Calculated properties

We ran PBE0@PBE on an isolated sheet of monoclinic Bi3SbSe3Te3 [Pm] (2 layers) and found that its computed smallest direct gap is 1.438 eV.

We ran HSE06 on rhombohedral Al5P2As3 [R3m] and found that its computed smallest direct gap is 2.954 eV.

We ran HSE06@PBE on a (001)-oriented scheelite zirconium orthogermanate surface (5.3 Å film) and found that its computed smallest direct gap is 5.793 eV.

When a (100)-oriented tetragonal zirconium titanate surface [I-4m2] (3.9 Å film) is calculated with HSE03, the computed smallest direct gap is 5.297 eV. When bulk ZrTiO4 (alloy, Pbcn) is measured, the band gap is 3.65 eV (diffuse reflectance at room temperature).

We ran PBE on a (100)-oriented film of SrZnPF (about 8 Å thick) and found that its computed smallest direct gap is 1.300 eV.

When a (11-20)-oriented delafossite silver indium oxide surface [R-3m] (9.8 Å film) is calculated with PBEsol, the computed smallest direct gap is 0.449 eV. When bulk AgInO2 (3-layer polytype, R-3m) is measured, the smallest direct gap is 3.0 eV (powder, diffuse reflectance).

When a (010)-oriented monoclinic Li4Cl3Br surface [C2/m] (9.1 Å film) is calculated with PBE, the computed smallest direct gap is 4.742 eV.

When the (11-20) surface of Al2NP [P3m1] (8.7 Å film) is calculated with revPBE, the computed smallest direct gap is 1.196 eV.

We ran PBEsol on a (100)-oriented B-type scandium sesquioxide surface [C2/m] (10.8 Å film) and found that its computed smallest direct gap is 3.503 eV. As measured, bulk Sc2O3 (Ia-3) has a band gap of 5.9 eV (single crystal).

We ran PBEsol on hexagonal plumbous bromide [P63mc] and found that its computed smallest direct gap is 2.387 eV. Measurements on PbBr2 (Pnma) find a band gap of 4.1 eV (8 K, two-photon excitation spectroscopy).

We ran HSE06@PBE on m-zirconium(IV) oxide and found that its computed smallest direct gap is 5.635 eV. Experimentally, ZrO2 (P21/c) has a smallest direct gap of 5.3 eV (monoclinic, electron energy loss spectroscopy).

When a (11-20)-oriented trigonal InBNP surface [P3m1] (8.4 Å film) is calculated with HSE03, the computed smallest direct gap is 0.924 eV.

When a (001)-oriented cubic rubidium fluoride surface [Fm-3m] (13.7 Å film) is calculated with HSE06@PBE, the computed smallest direct gap is 6.947 eV. When bulk RbF (rock salt, Fm-3m) is measured, the band gap is 10.3 eV (mostly low-temperature values).

When the (010) surface of BaPSe3 [P21/c] (8.1 Å film) is calculated with HSE06 (remark: doubtful: the step to a band edge, which was taken from another method's bands, may not hold here), the computed smallest direct gap is 0.366 eV.

When an isolated sheet of monoclinic Bi3SbTe6 [Pm] (2 layers) is calculated with LDA, the computed smallest direct gap is 0.467 eV.

We ran optB88-vdW on an isolated sheet of alpha-germanium(II) selenide [Pnma] (1 layer) and found that its computed smallest direct gap is 1.374 eV. As measured, GeSe (Pnma) has a smallest direct gap of 1.52 eV (nanostructure, 4 layers, diffuse reflectance).